First-principles data

At the r2SCAN meta-GGA level, a neutral Cd vacancy (V(Cd)) in chalcopyrite CdGeAs2 (#122) (32-atom cell) shows a mean outward shift of the defect site's first shell of neighbours of -0.280 Å and a largest shift of a host atom of 0.304 Å.
At the DFT (PBEsol) level, a (100) film of GaAlO3 (about 12 Å thick (on the ordered crystal's own axes), with Sc for the outermost Al) shows an ionization energy of 6.55 eV.
According to MACE-MPA-0 (machine-learned potential), the (010) surface of CaZrSi2 (Amm2) (10.2 Å film) has a surface energy of 1.36 J/m².
According to r2SCAN meta-GGA, the (11-20) surface of MgHgSeTe (R3m) (11.1 Å film) has an electron affinity of 4.26 eV.
According to DFT (PBE), cubic ScN has a volume of 11.4 Å³ per atom. As measured, it has a volume of 11.46 Å³/atom (diffraction).
At the DFT-LDA level, a neutral Na vacancy (V(Na)) in NaBS2 (#14) (32-atom cell) (remark: doubtful: the moment doesn't fit the electron count, so bands are partly filled on this k-mesh) shows a net spin moment of the cell of 0.672 μB and a largest spin moment on one atom of 0.193 μB.
According to MACE-MPA-0 (machine-learned potential), a neutral Zn vacancy (V(Zn)) (site 1 of 4) in Mg3Zn4O7 (#160) (42-atom cell, from the pure elements) has a formation energy of 4.65 eV.
According to DFT-LDA, a (001)-oriented surface of rock-salt PbSe (9.4 Å film) has a surface energy of 0.36 J/m².
According to PBE+D3(BJ), Bi2InSbTe3Se3 (#8) has a density of 7.093 g/cm³, a mean distance to the nearest neighbour of 2.863 Å, a lattice constant a of 19.69 Å, a lattice constant b of 4.205 Å, a lattice constant c of 7.313 Å and a β of the conventional cell of 99.74 °.
At the DFT (PBE) level, the (100) surface of Pt2GeSi (Pmn21) (5.4 Å film) shows a work function of 4.74 eV.
According to MACE-MPA-0 (machine-learned potential), a sheet of TiVCr2O4Cl4 has an energy of mixing from VCrO2Cl2 and TiCrO2Cl2 as such sheets of -36.87 meV/atom.
According to r2SCAN+D3(BJ), gamma-CuBr (#216) has a computed band gap of 0.95 eV. Experiment gives CuBr (F-43m) a band gap of 2.94 eV (298 K).
At the DFT (PBEsol) level, a (110) film of ordered Sc0.5In0.5N (about 9 Å thick ({100} on the underlying cubic axes)) shows an electron affinity of 3.77 eV.
At the HSE06@PBE level, a (110)-oriented surface of Na2S (#225) (15.8 Å film) shows an electron affinity of 2.02 eV.
At the DFT (PBEsol) level, a (110)-oriented surface of CoCuAl2 (#123) (4.0 Å film) shows a work function of 4.75 eV.
At the DFT (PBEsol) level, a (110)-oriented surface of Heusler VMn2Al (10.1 Å film) (remark: doubtful) shows a magnetic moment of 0.65 μB per atom.